DFT results

With HSE06 hybrid DFT, we obtain for a sheet of BiSbSeTe2 in R3m (1 layer) a theoretical band gap of 1.14 eV. With GGA-PBEsol, we obtain for a (11-20)-oriented CSi3 surface in P3m1 (8.5-Å-thick slab) a density of states N(E) averaged over approximately EF ± 0.2 eV of 0.190 states/eV per atom. Calculations on a neutral K vacancy in KPt2Se3 in R-3m (24-atom cell, from the pure elements) with GGA-PBE (remark: doubtful) yield a defect formation enthalpy ΔHf of 2.65 eV. With HSE06@PBE, we obtain for a freestanding sheet of 3R-MoS2 (2-layer) (remark: doubtful) a CBM depth below vacuum of 3.85 eV. In the lab, MoS2 (P63/mmc) shows an electron affinity of 4 eV. Calculations on a Cl atom occupying a S lattice site (ClS) in KLuS2 in C2/m (-1.5% biaxial strain in the (10-10) plane, 1/18 doping) with GGA-PBEsol (remark: doubtful) yield an energy of substitution of 0.47 eV. Calculations on Cu3Au-type MnZn3 with vdW-DF-C09 (remark: not the ground state) yield a density of states N(E) averaged over approximately EF ± 0.4 eV of 0.574 states/eV per atom, a spin polarisation near the Fermi level of -25.48 % and a largest local spin magnetic moment μ_spin of 2.853 μ_B. When MnZn3 (α) is measured, the ordered moment is 2.5 μB (for Mn, neutron diffraction). Calculations on Ca2NBr in R-3m with GGA-PBEsol yield a theoretical band gap of 2.32 eV. With DFT-LDA, we obtain for a neutral Te vacancy (VTe) (site 5 of 6) in BiSb5Se3Te6 in Cm (45-atom cell, chemical potentials of the pure elements) a defect formation enthalpy ΔHf of 1.60 eV. With r2SCAN meta-GGA, we obtain for α-quartz-type GaAsO4 in P3121 a ΔHf of -1.67 eV atom⁻¹. When it is measured, the formation enthalpy is -240.6 kcal/mol (298 K). With LAK, we obtain for substitutional N (NSi) in hexagonal diamond Si in P63/mmc (2.78% N doping, -1.5% biaxial strain in the (0001) plane) a theoretical maximum gap around the Fermi energy of 0.373 eV and a theoretical electronic gap between occupied and empty levels of 0.000 eV. In the lab, undoped Si (4-layer polytype, P63/mmc) shows a band gap of 1.2 eV (optical transmission). With PBE+D3(BJ), we obtain for a neutral O interstitial in In3GaTe4 in P3m1 (32-atom cell) a maximum displacement of a host atom from its unrelaxed position of 0.386 Å. With r2SCAN meta-GGA, we obtain for CdScInO4 in R3m a theoretical band gap of 1.73 eV.